DFT results

When monoclinic ordered PtSi₀.₂₅Ge₀.₇₅ in Pm is calculated with revPBE, the density of states N(E) averaged over approximately EF ± 0.2 eV is 0.252 states/eV per atom.

We ran GGA-PBE on orthorhombic Hf₂MoO₈Zr in Amm2 and found that its cell volume per atom is 11 Å^3/atom.

When trigonal Ge₂Si in P3̄m1 is calculated with optB86b-vdW, the cell volume per atom is 22 Å^3/atom.

We ran GGA-PBE on InAlN2 in Pmc21 (+1.6% biaxial strain in the (001) plane) and found that its energy difference ΔE with respect to the unstrained lattice is 6.346 meV/atom and its average of the two in-plane principal stresses (tension taken as positive) is 4.849 GPa.

We ran GGA-PBE on monoclinic silicon dioxide in C2/c ((010) in-plane biaxial strain of +0.8%) and found that its energy difference ΔE with respect to the unstrained lattice is 0.330 meV/atom and its average of the two in-plane principal stresses (tension taken as positive) is 0.692 GPa.

We ran PBE+D3(BJ) on TiZr2TaSe8 in C2/m (+1.5% biaxial strain in the (100) plane, other dimensions held) and found that its theoretical electronic band gap is 0.0 eV.

We ran GGA-PBE on tetragonal AlLu₂O₆Sc in P4/mmm and found that its electron band mass is 0.48 m_0.

We ran r2SCAN+rVV10 on tetragonal Li₂O₆TiW in P4/m (remark: doubtful: it includes the strain energy of another functional's geometry) and found that its E_form is -2.6 eV per atom.

When monoclinic Ga₃N₈Nb₃ in Pm ((100) in-plane biaxial strain of +1%) is calculated with GGA-PBE, the cell volume per atom is 14 Å^3/atom.

When SnSi11 in P-4m2 (+2% biaxial strain in the (001) plane) is calculated with GGA-PBEsol (remark: without LO-TO splitting), the ω_max(Γ) is 474 cm-1.

We ran GGA-PBE on a 2D sheet of Br₆GaSb and found that its electron affinity χ is 4.5 eV.

When antifluorite diiridium phosphide is calculated with GGA-PBEsol, the bulk modulus K is 308 GPa. Experimentally, it has a bulk modulus of 306 GPa (cubic anti-fluorite (CaF2-type), 300 K, synchrotron powder XRD in diamond anvil cell).

When orthorhombic ordered Hf₀.₅Ti₀.₅Si₂ in Amm2 ((010) in-plane biaxial strain of -1.2%) is calculated with MACE-MPA-0 (machine-learned potential), the energy difference ΔE with respect to the unstrained lattice is 4.138 meV/atom and the average of the two in-plane principal stresses (tension taken as positive) is -3.707 GPa.

We ran GGA-PBEsol on hexagonal tantalum mononitride in P6̄2m ((101̄0) in-plane biaxial strain of -1.5%) and found that its density of states N(E) averaged over approximately EF ± 0.2 eV is 0.095 states/eV per atom, its energy difference ΔE with respect to the unstrained lattice is 10.78 meV/atom and its average of the two in-plane principal stresses (tension taken as positive) is -10.53 GPa.

We ran EAM (force field) on orthorhombic Fe₂Ni₂PdPt₃ in Pmm2 and found that its bulk modulus K is 204 GPa.

We ran MACE-MPA-0+D3(BJ) (machine-learned potential) on Sr2ScNbO6 in I4/m (-1.5% uniaxial strain along [100]) and found that its cell volume per atom is 13 Å^3/atom.